Computed values

Compound	Symmetry	Case	Functional	Remark	Result	experiment
FeCoPt2Ni2	P-6m2	-	PBEsol	-	a 4.057 Å; cell parameter along the c axis 5.192 Å; theoretical density 13.96 g/cc; mean nearest-neighbour (NN) spacing 2.423 Å; shortest Ni–neighbor distance in the first coordination shell 2.342 Å; longest Ni bond length in the first coordination shell 2.681 Å	-
TiMoRu2	P4/mmm	-	r2SCAN	-	a 2.982 Å; cell parameter along the c axis 6.548 Å; theoretical density 9.869 g/cc; mean nearest-neighbour (NN) spacing 2.636 Å; shortest Ti–neighbor distance in the first coordination shell 2.602 Å; longest Ti bond length in the first coordination shell 2.602 Å	-
CsCl-type CoSi	Pm-3m	+0.5% uniaxial strain along [111]	PBEsol	-	a 2.754 Å; theoretical density 6.915 g/cc; mean nearest-neighbour (NN) spacing 2.382 Å; shortest Co–neighbor distance in the first coordination shell 2.382 Å; longest Co bond length in the first coordination shell 2.396 Å; average lateral strain -0.171 %	unstrained CoSi (cubic, P213): density 6.6 g/cm³
Pb5Se4Te	P3m1	-	PBEsol	-	a 5.209 Å; cell parameter along the c axis 30.95 Å; theoretical density 6.756 g/cc; mean nearest-neighbour (NN) spacing 3.007 Å	-
CuNbO3	P2_1/c	+1% biaxial strain in the (001) plane	r2SCAN	-	a 5.698 Å; lattice parameter b 5.177 Å; cell parameter along the c axis 7.589 Å; theoretical density 6.093 g/cc; mean nearest-neighbour (NN) spacing 1.929 Å; shortest O–neighbor distance in the first coordination shell 1.915 Å	-
NiS2	P63mc	-1.2% uniaxial strain along [11-20]	r2SCAN+D3(BJ)	-	a 3.322 Å; cell parameter along the c axis 10.15 Å; theoretical density 4.236 g/cc; mean nearest-neighbour (NN) spacing 2.239 Å; shortest S–neighbor distance in the first coordination shell 2.238 Å; longest S bond length in the first coordination shell 2.249 Å	unstrained NiS2 (Pa-3): density 4.435 g/cm³ (300 K)
NbMo3CN3	P3m1	+2.4% biaxial strain in the (0001) plane	r2SCAN	-	a 2.964 Å; cell parameter along the c axis 11.30 Å; theoretical density 8.400 g/cc; mean nearest-neighbour (NN) spacing 2.187 Å; shortest Nb–neighbor distance in the first coordination shell 2.254 Å; longest Nb bond length in the first coordination shell 2.263 Å	-
FePb2C6N6	P-3	-	r2SCAN+rVV10	-	a 7.121 Å; cell parameter along the c axis 5.270 Å; theoretical density 4.495 g/cc; mean nearest-neighbour (NN) spacing 1.386 Å	a = 7.135, c = 5.453 Å (Rietveld refinement of X-ray and neutron powder diffraction)
C28H24N2O4S4	P-1	-	r2SCAN+D3(BJ)	-	a 4.727 Å; lattice parameter b 11.03 Å; cell parameter along the c axis 12.61 Å; theoretical density 1.546 g/cc; mean nearest-neighbour (NN) spacing 1.202 Å; shortest C–neighbor distance in the first coordination shell 1.079 Å	-
ZnVPO6	Cm	-	HSE06	doubtful: two programs disagree under PBEsol	a 9.678 Å	-
W2MoS2Se2Te2	P3m1	+1.5% biaxial strain in the (0001) plane	r2SCAN+D3(BJ)	-	a 3.369 Å; cell parameter along the c axis 20.37 Å; theoretical density 7.802 g/cc; mean nearest-neighbour (NN) spacing 2.564 Å; shortest W–neighbor distance in the first coordination shell 2.455 Å; longest W bond length in the first coordination shell 2.546 Å	-
Pd8Sn3Pb	Pm	-3% uniaxial strain along [100]	r2SCAN	-	a 5.582 Å; lattice parameter b 4.419 Å; cell parameter along the c axis 8.294 Å; theoretical density 11.48 g/cc; mean nearest-neighbour (NN) spacing 2.709 Å; shortest Pd–neighbor distance in the first coordination shell 2.677 Å	-